DFT results

Within r²SCAN+D3(BJ), monoclinic AlIn5As2Sb4 [Pm, #6] (remark: doubtful: the gap is so narrow that the bands may be crossed or inverted) is found to have a computed band gap E_g of 0.1 eV.
The (10-10) surface of wurtzite GaP [P63mc] (13.3 Å film) was studied in PBE0@PBE, where its computed band gap E_g equals 2.7 eV. When GaP (P63mc) is measured, the band gap is 2.19 eV (nanostructure, film, 10 K, photoluminescence excitation).